Simulation summary

CoMg4La (space group No. 51); DFT (r2SCAN); La 5d PDOS at EF (states/eV/La atom) 0.71; La 4f PDOS at EF (states/eV/La atom) 0.069; Co 3d PDOS at EF (states/eV/Co atom) 0.53
PbAgNa2Cl8 (space group No. 2); r2SCAN+rVV10; V/N 25.5 Å3/atom
ZnSc3N (space group No. 221); DFT (r2SCAN); scandium 3d occupation number per atom 1.8; occupied Sc 3d band centre relative to EF -1.58 eV; zinc 3d occupation number per atom 9.9; occupied Zn 3d band centre relative to EF -6.36 eV; nitrogen 2p occupation number per atom 4.3; occupied N 2p band centre relative to EF -4.15 eV
Ba3Ge2Bi3 (space group No. 12); r2SCAN+rVV10; plasma frequency ωp 2.81 eV; vF,rms 5.02 ×10⁵ m/s; interconnect figure of merit ρλ 34.0 ×10⁻¹⁶ Ω m²; smallest principal plasma frequency 2.54 eV; max. plasma freq. 3.10 eV; ρλ product along the best axis 32.6 ×10⁻¹⁶ Ω m²
Pt2CrSi3 (space group No. 26); DFT (r2SCAN); D(EF) 0.12 per eV per atom
La3AgGeS7 (space group P63); DFT (r2SCAN); silver 4d occupation number per atom 9.8; normalized first moment of the occupied Ag 4d projected density of states about the VBM -3.61 eV; lanthanum 5d occupation number per atom 1.7; lanthanum 4f occupation number per atom 0.2; normalized first moment of the occupied La 4f projected density of states about the VBM -1.35 eV; germanium 4s occupation number per atom 1.2
C17H9ClO3 (space group No. 2); r2SCAN+rVV10; effective mass of electrons at an angle of 17° to the crystallographic b axis 3.2 m₀; conduction-band effective mass at 5° from the a axis 8.4 m₀
Al2AgIr2NiTi2 (space group No. 115); DFT (r2SCAN); logarithmic volume derivative of the magnetic moment 0.83; bulk modulus B 195 GPa
CrN2 (space group No. 187); DFT (r2SCAN); shear modulus of elasticity 253 GPa; Young's modulus of elasticity 610 GPa; Poisson's ratio 0.21; D_calc 5.69 g cm⁻³; bulk modulus B 328 GPa; universal anisotropy index (5G_V/GR + KV/KR − 6) 0.64 [expt.: CrN2 (P63/mmc): bulk modulus 286 GPa (in situ high-pressure X-ray diffraction)]
IrK4O6 (space group No. 167), 193Ir Mössbauer resonance; DFT (r2SCAN); Ir IS vs. Ir metal 2.30 mm/s
GdGa3B4O12 (space group No. 155); DFT (r2SCAN); E above hull 0.0 meV/atom; cohesive energy 6.15 eV per atom; D_calc 5.17 g cm⁻³
AlPd2La6 (space group No. 71); DFT (r2SCAN); average partial charge on lanthanum by Bader partitioning 0.84 e; average partial charge on palladium by Bader partitioning -1.70 e; average partial charge on aluminum by Bader partitioning -1.62 e